First-principles data

Task: estimate the PBEsol+DMFT result for PtNi₄ in Immm, no. 71.
Answer: largest persistent d-electron local moment in the paramagnet 0.370 Bohr magnetons, largest instantaneous d-shell magnetic moment 1.054 Bohr magnetons and mass enhancement factor 2.135

Task: estimate the PET-OMat-S (machine-learned potential) result for Nb₄Li₃ in P6/mmm, no. 191 (remark: without LO-TO splitting).
Answer: highest-frequency Γ mode without LO–TO splitting 570 cm-1

Task: estimate the WC result for MgSnCl₆ in P312, no. 149.
Answer: theoretical bandgap 1.79 eV

Q: What does r2SCAN-L give for Ti2CoN2 in I4/mmm?
A: The theoretical bandgap is 0.00 eV.

Q: What does HSE06 give for Ge3P4 in P-43m?
A: The theoretical min. direct gap is 0.844 eV.

Task: estimate the DD-r2SCANH result for RbAlP in C2/m, no. 12.
Answer: theoretical min. direct gap 1.899 eV

Task: estimate the PBEsol result for Ca₃Bi₃As₂PS₃ in Cm, no. 8.
Answer: electron effective mass m* 0.41 m_0

Task: estimate the PET-OMat-S (machine-learned potential) result for Pt₅CoAl₄ in P4/mmm, no. 123.
Answer: compression modulus 187 GPa

Task: estimate the HSE03 result for FeSbO4 in I41md (+2.4% biaxial strain in the (001) plane).
Answer: theoretical bandgap 2.60 eV

Task: estimate the r2SCAN+rVV10 result for Nb₃C in Cmcm, no. 63 (remark: doubtful: it includes the strain energy of another functional's geometry).
Answer: formation energy -0.20 eV per atom

Task: estimate the PET-OMat-S (machine-learned potential) result for AgCuHgGeTe4 in P1.
Answer: compression modulus 39 GPa

Task: estimate the HSE06 result for NbIr₃ in P6₃/mmc, no. 194.
Answer: volume per atom 14.6 Å3/atom
When NbIr3 (Pm-3m) is measured, the volume is 14.72 Å³/atom (diffraction).

Q: What does SevenNet-0 (machine-learned potential) give for MnCo2PtNi4 in P4/mmm?
A: The volume per atom is 11.8 Å3/atom.

Q: What does PET-OMat-S (machine-learned potential) give for Ca₂PtNi₃P₄ in P-4m2, no. 115?
A: The C44 is 62.56 GPa, the ν (Hill average) is 0.335, the longitudinal sound velocity vl (polycrystalline) is 5.404 km/s, the vt (polycrystal) is 2.691 km/s and the ΘD (elastic) is 363.0 K.

Q: What does PET-OMAD-S (machine-learned potential) give for AgCuHgSnS₄ in I-4, no. 82?
A: The formation energy is -0.29 eV per atom.

Q: What does vdW-DF2 give for ordered Ta₀.₅Nb₀.₅Mo₆ in R-3, no. 148?
A: The density of states within about 0.4 eV of the Fermi energy is 0.593 states/eV per atom.